With r²SCAN+D4, with HSE06's ε∞, we obtain for gadolinium orthoferrite (GdFeO3) a static permittivity of 30.1.
Experimentally, ZnTe (F-43m) has a static permittivity of 9.67 (sphalerite). With r²SCAN+rVV10, we obtain for zinc-blende ZnTe a static permittivity of 10.2.
When KI (Fm-3m) is measured, the static permittivity is 5.1 (cubic). With GGA-PBEsol, we obtain for potassium iodide (KI) (Fm$\bar{3}$m) a static permittivity of 5.5.
Experimentally, CdCr2S4 (Fd-3m) has a static permittivity of 9.66 (spinel, 79 K). With r²SCAN+rVV10, with HSE06's ε∞, we obtain for spinel cadmium thiochromite a static permittivity of 10.2.
Experiment gives SmPO4 (P21/c) a static permittivity of 11.1 (ceramic, at microwave frequency). With r²SCAN, we obtain for monoclinic samarium(III) phosphate a static permittivity of 11.0.
With r²SCAN, we obtain for chalcopyrite cadmium silicon diarsenide (I$\bar{4}$2d) a static permittivity of 13.9.
When GaS (P63/mmc) is measured, the static permittivity is 8.63 (average over crystal directions). Calculations on hexagonal gallium monosulfide with r²SCAN yield a static permittivity of 7.7.
When AgCl (Fm-3m) is measured, the static permittivity is 12.3 (cerargyrite). With r²SCAN, we obtain for chlorargyrite (silver monochloride) a static permittivity of 10.9.